First-principles data

Calculations on Zn3HgMgS5 in R3m with SevenNet-l3i5+D3(BJ) (machine-learned potential) yield a compression modulus of 68 GPa.
Calculations on gamma′-AlPt3 with CHGNet 0.3.0 (machine-learned potential) yield a compression modulus of 200 GPa.
With PBE+D3(BJ), we obtain for 1T-TaSe2 in P-3m1 a compression modulus of 49 GPa. In the lab, TaSe2 (phase not stated) shows a bulk modulus of 44 GPa.
Calculations on TaAlC2 in P3m1 with PET-OMat-S (machine-learned potential) yield a compression modulus of 192 GPa.
With DFT (PBEsol), we obtain for marcasite-type RuP2 a compression modulus of 208 GPa.
With PET-OMAD-S+D3(BJ) (machine-learned potential), we obtain for Bi6TeSe5 in P3m1 a compression modulus of 47 GPa.
Calculations on ZnCdTe2 in P-4m2 with r2SCAN meta-GGA yield a compression modulus of 45 GPa.
Calculations on In3PAs2 in Imm2 with DFT (PBEsol) yield a compression modulus of 59 GPa.
Calculations on cubic SnMg2 with PET-OMat-S (machine-learned potential) yield a compression modulus of 38 GPa. As measured, it has a bulk modulus of 41.3 GPa (single crystal, from measured single-crystal elastic constants).
With DFT (PBEsol), we obtain for rock salt GeS in Fm-3m a compression modulus of 72 GPa. Experiment gives GeS (alpha-SnS type, Pnma) a bulk modulus of 40.7 GPa.
With SevenNet-l3i5 (machine-learned potential), we obtain for NiCo2Ru2 in R3m a compression modulus of 164 GPa.
With MACE-MPA-0 (machine-learned potential), we obtain for GaN (lattice parameters set to AlN values) a compression modulus of 226 GPa. In experiments on unstrained GaN (wurtzite, P63mc), the bulk modulus is 210 GPa (Brillouin scattering).
With r2SCAN meta-GGA, we obtain for CdHgSe2 in Cm a compression modulus of 51 GPa.
With DFT (PBEsol), we obtain for Ta6ZrC7 in R-3m a compression modulus of 328 GPa.
With PET-OMAD-S (machine-learned potential), we obtain for MoO3 in Pm-3m (lattice parameters set to ReO3 values) a compression modulus of 252 GPa.
With MACE-MPA-0 (machine-learned potential), we obtain for NbHf2O6 in P-3m1 a compression modulus of 272 GPa.
With PET-OMAD-S (machine-learned potential), we obtain for BiSb3SeTe5 in Imm2 a compression modulus of 47 GPa.
With DFT (PBE), we obtain for cubic perovskite SnPbO3 in Pm-3m a compression modulus of 145 GPa.
With DFT (PBEsol), we obtain for SnSi2C3 in I-4m2 a compression modulus of 189 GPa.
Calculations on AlCo in Pm-3m (on the lattice of TiCo) with optB86b-vdW yield a compression modulus of 105 GPa. In experiments on unstrained AlCo (CsCl type, Pm-3m), the bulk modulus is 162 GPa.
With r2SCAN meta-GGA, we obtain for Zr2CB in P4/mmm a compression modulus of 193 GPa.
Calculations on Hg4SSe2Te in P3m1 (lattice parameters set to Cd4SSe2Te values) with DFT (PBE) yield a compression modulus of 47 GPa.
Calculations on NbAs in I41md with PET-OMat-S (machine-learned potential) yield a compression modulus of 161 GPa. As measured, it has a bulk modulus of 179.6 GPa (tetragonal, powder, 300 K, high-pressure XRD).
Calculations on TiHfN2 in P-6m2 with DFT (PBEsol) yield a compression modulus of 279 GPa.
Calculations on NbS2 in P-3m1 with DFT-LDA yield a compression modulus of 58 GPa. In experiments on NbS2 (3-layer polytype, R3m), the bulk modulus is 57 GPa (powder X-ray diffraction in a diamond anvil cell to 14 GPa).
With r2SCAN meta-GGA, we obtain for Ga3As2Sb in P3m1 (on the lattice of In3As2Sb) a compression modulus of 19 GPa.
Calculations on Zr3Si3N8 in P31c with PET-OMAD-S (machine-learned potential) yield a compression modulus of 154 GPa.
With PET-MAD-S 1.6 (machine-learned potential), we obtain for GaSc4YN6 in Cmmm a compression modulus of 185 GPa.
Calculations on Sc3Y2N5 in C2/m with PET-MAD-S 1.6 (machine-learned potential) yield a compression modulus of 167 GPa.
With DFT (PBEsol), we obtain for Sr2BaO3 in P-3m1 a compression modulus of 87 GPa.
With LAK, we obtain for Ru in Fm-3m a compression modulus of 279 GPa. Experiment gives Ru (P63/mmc) a bulk modulus of 320.8 GPa (300 K).
Calculations on rock salt VN with rSCAN yield a compression modulus of 343 GPa. In experiments on VN (B1, Fm-3m), the bulk modulus is 268 GPa (film on MgO substrate).